DFT results

With DFT (LDA), we obtain for monoclinic Sc2ZnSnN4 (space group Pm) a direction-averaged hole mass mh (harmonic mean) of 1.585 m_0.
With DFT-PBEsol, we obtain for K2GeBr4 (space group I4/mmm) an enthalpy of formation of -1.4 eV per atom.
With WC, we obtain for Rb2TiWN4 (space group I-4) a direction-averaged hole mass mh (harmonic mean) of 0.666 m_0.
With MACE-MPA-0 (machine-learned potential), we obtain for monoclinic TaAu6Ni2 (space group C2/m) (remark: without LO-TO splitting) a highest-frequency Γ mode without LO–TO splitting of 166 cm⁻¹.
With AM05, we obtain for orthorhombic LaCu2AsP (space group Cmcm) a near-Fermi-level density of states (DOS, window half-width ≈ 0.4 eV) of 0.366 states/eV per atom.
With MACE-MPA-0 (machine-learned potential), we obtain for pre-perovskite PbTiO3 (space group I4/m) an enthalpy of formation of -2.5 eV per atom. In the lab, PbTiO3 (P4mm) shows a formation enthalpy of -1191 kJ/mol, or -2.468 eV/atom (single crystal, 298 K, Knudsen effusion mass spectrometry with DSC heat capacities).
Calculations on Pd4CuAgSn2 (space group P4/nmm) with TPSS (remark: doubtful: it includes the strain energy of another functional's geometry) yield an enthalpy of formation of -0.4 eV per atom.
Calculations on tetragonal Nb4Cr (space group I4/m) with PET-OMat-S (machine-learned potential) yield a lowest q = 0 optical phonon frequency ν_opt (minus sign if imaginary) of 131.7 cm⁻¹.
With DFT-PBEsol, we obtain for triclinic Mg3ZnTi2Si2O12 (space group P1) an enthalpy of formation of -2.8 eV per atom.
Calculations on orthorhombic Sr2LiAuP2 (space group Pmm2) with DFT-r2SCAN yield an enthalpy of formation of -1.0 eV per atom.
Calculations on trigonal PbGe14Si (space group P3m1) with DFT-PBEsol yield a near-Fermi-level density of states (DOS, window half-width ≈ 0.4 eV) of 0.120 states/eV per atom.
Calculations on orthorhombic UTcC2 (space group Pnma) (shear strain of +1.5% between the [001] and [100] directions) with PET-OMat-S (machine-learned potential) yield a ΔE vs. the undeformed cell of 1.442 meV atom⁻¹ and a tangential stress of 2.571 GPa.
Calculations on tetragonal PdNi2Cd (space group P4/mmm) with PET-OMat-S (machine-learned potential) (remark: without LO-TO splitting) yield a highest-frequency Γ mode without LO–TO splitting of 226 cm⁻¹.
With MGGAC, we obtain for triclinic tetrathiafulvalene (C6H4S4) (at p = 1 GPa) (remark: doubtful) an average electron effective mass of 2.35 m_0.
Calculations on monoclinic C24H16 (space group P21) with rVV10 yield a distance from hydrogen to the closest atom in its first coordination shell of 1.088 Å and a longest H bond length in the first coordination shell of 1.092 Å.
Calculations on orthorhombic LaCN2F (space group Cmcm) with DFT-PBEsol yield a θD from the mean sound velocity of 403.0 K.
Calculations on monoclinic H4CuO2F2 (space group C2/m) with HSE12s yield a computed VBM–CBM gap of 6.5 eV.
Calculations on tetragonal BaRu2SbP (space group I4mm) with r²SCAN-L yield an enthalpy of formation of -0.7 eV per atom.
With SevenNet-0 (machine-learned potential), we obtain for hexagonal YAu3B2 (space group P6/mmm) a bulk modulus B0 of 220 GPa.
With WC, we obtain for tetragonal MgInSnP (space group P4mm) a near-Fermi-level density of states (DOS, window half-width ≈ 0.2 eV) of 0.351 states/eV per atom and a mean Fermi velocity ⟨vF⟩ of 6.137 10⁵ m/s.
With DFT-HSE06, we obtain for tetragonal Hf3VCo4 (space group P4/mmm) ((001)-plane biaxial strain: +1%) a net spin moment of 0.6 μB/atom.
With DFT-HSE06, we obtain for β-TaNO (space group P21/c) (shear strain of +2.25% between the [001] and [010] directions) a computed Eg (direct) of 3.365 eV, a ΔE vs. the undeformed cell of 2.012 meV atom⁻¹ and a tangential stress of 2.695 GPa. Measurements on unstrained TaNO (P21/c) find a smallest direct gap of 2.67 eV (powder, optical).
With DFT-r2SCAN, we obtain for rhombohedral Mg4Rh2NiAu (space group R-3m) an average volume per atom of 15 Å^3/atom.
With SevenNet-l3i5 (machine-learned potential), we obtain for ScAu2O4 (space group I41/a) an enthalpy of formation of -1.2 eV per atom.